{"compound": "B4 ZnO", "system": "-3% (11-20) biaxial strain", "method": "PBE+D3(BJ)", "calculated energy gap [eV]": 0.73, "measured": "unstrained ZnO (P63mc): band gap 3.2 eV (300 K)"}
{"compound": "Cu2ZnZrS4", "space_group": "No. 82", "method": "HSE", "calculated energy gap [eV]": 2.15}
{"compound": "NiSn8Sb", "space_group": "No. 21", "method": "GGA-PBEsol", "calculated energy gap [eV]": 0.00}
{"compound": "BaSrTi2O6", "space_group": "No. 123", "system": "in the BaSrHf2O6 lattice", "method": "AM05", "calculated energy gap [eV]": 1.49, "measured": "Ba0.5Sr0.5TiO3 (alloy, Pm-3m): optical gap 3.2 eV (film, spin-coated at 8000 rpm on Si, annealed at 850 C, Tauc plot from reflectance)"}
{"compound": "SrPbZr2O6", "space_group": "No. 25", "method": "HSE06@PBE", "remark": "doubtful: the step to a band edge, which was taken from another method's bands, may not hold here", "calculated energy gap [eV]": 4.73}
{"compound": "Cu6SnGa", "space_group": "No. 25", "method": "optB88-vdW", "calculated energy gap [eV]": 0.00}
{"compound": "Na2H2SbI", "space_group": "No. 6", "method": "HSE06@PBE", "calculated energy gap [eV]": 1.09}
{"compound": "GeP", "system": "nanosheet", "method": "PBE0@PBE", "calculated energy gap [eV]": 2.97}
{"compound": "Co2CuAl2", "space_group": "No. 166", "system": "-3.6% biaxial strain parallel to (0001), zero out-of-plane strain", "method": "GGA-PBEsol", "calculated energy gap [eV]": 0.00}
{"compound": "KLiTa2O6", "space_group": "No. 146", "system": "+1.5% biaxial strain parallel to (0001), zero out-of-plane strain", "method": "HSE", "calculated energy gap [eV]": 4.06}
{"compound": "TiSnS4", "space_group": "No. 164", "system": "+1.6% (0001) biaxial strain", "method": "GW (G0W0 from PBE)", "calculated energy gap [eV]": 1.10}
{"compound": "Cs2AgAsCl6", "space_group": "No. 225", "system": "in the Cs2AgSbCl6 lattice", "method": "HSE", "calculated energy gap [eV]": 2.41}
{"compound": "GeSi2O6", "space_group": "C222", "system": "+3% biaxial strain in the (001) plane", "method": "GGA-PBEsol", "calculated energy gap [eV]": 4.43}
{"compound": "CdCl2", "space_group": "R-3m", "method": "HSE06@PBE", "calculated energy gap [eV]": 4.78, "measured": "band gap 6.4 eV (single crystal, near-normal-incidence reflectance)"}
{"compound": "zinc-blende GaSb", "method": "mBJ", "calculated energy gap [eV]": 0.51, "measured": "band gap 0.72 eV (zinc blende, 300 K, optical absorption)"}
{"compound": "ScLuO3", "space_group": "No. 155", "method": "GGA-PBE", "calculated energy gap [eV]": 4.29}
{"compound": "Na2Ge2Se5", "space_group": "Cmcm", "method": "HSE", "calculated energy gap [eV]": 2.65}
{"compound": "ordered Ga0.5Al0.5N", "space_group": "No. 156", "system": "uniaxially strained by +2% along [0001]", "method": "HSE06@PBE", "calculated energy gap [eV]": 3.89}
{"compound": "Ba2TaSnO6", "space_group": "No. 123", "system": "in the Pb2TaSnO6 lattice", "method": "DFT-LDA", "calculated energy gap [eV]": 0.00}
{"compound": "PbTiO3", "space_group": "No. 160", "method": "GW (G0W0 from LDA)", "calculated energy gap [eV]": 3.58}
{"compound": "9R Li", "space_group": "R-3m", "system": "+1% uniaxial strain along [0001]", "method": "GGA-PBEsol", "calculated energy gap [eV]": 0.00, "measured": "unstrained Li (R-3m): band gap 0 eV (a metal, no gap)"}
{"compound": "Cs2PdI6", "space_group": "Fm-3m", "method": "GGA-PBE", "calculated energy gap [eV]": 0.00}
{"compound": "VAsF", "space_group": "Cmmm", "method": "LDA+U", "remark": "not the ground state", "calculated energy gap [eV]": 0.00}
{"compound": "ordered Sn0.5Si0.5C", "space_group": "No. 160", "method": "GGA-PBE", "calculated energy gap [eV]": 0.98}
{"compound": "TiAl", "space_group": "No. 187", "system": "at 8 GPa", "method": "GGA-PBEsol", "calculated energy gap [eV]": 0.00, "measured": "TiAl (phase not stated) at ambient pressure: band gap 0 eV (metallic, no gap)"}
{"compound": "CeIrAs", "space_group": "No. 194", "method": "MS2", "calculated energy gap [eV]": 0.00}
{"compound": "ordered GaSe0.5S0.5", "space_group": "No. 156", "method": "HSE06@PBE", "calculated energy gap [eV]": 1.90}
{"compound": "GaN", "space_group": "No. 194", "system": "at 1.5 GPa", "method": "GW (G0W0 from PBEsol)", "calculated energy gap [eV]": 2.44, "measured": "GaN (adamantine) at ambient pressure: band gap 3.4 eV (300 K)"}
{"compound": "CrSBr", "system": "nanosheet, in-plane uniaxial ε = +2.4%, ⊥ shortest lattice translation, other dimensions kept constant", "method": "HSE", "calculated energy gap [eV]": 1.64}
{"compound": "WO3", "space_group": "No. 221", "system": "+2% strain along [001], no Poisson relaxation", "method": "HSE06@PBE", "calculated energy gap [eV]": 2.10, "measured": "WO3 (P21/c): band gap 2.7 eV (n-type)"}
{"compound": "Pb2SeTe", "space_group": "R-3m", "method": "MS2", "calculated energy gap [eV]": 0.41, "measured": "PbSe0.5Te0.5 (alloy, Fm-3m): band gap 0.3 eV (300 K, optical gap)"}
{"compound": "Pt2Pd2GeSi3", "space_group": "No. 6", "system": "in the Pt2Ni2GeSi3 lattice", "method": "WC", "calculated energy gap [eV]": 0.00}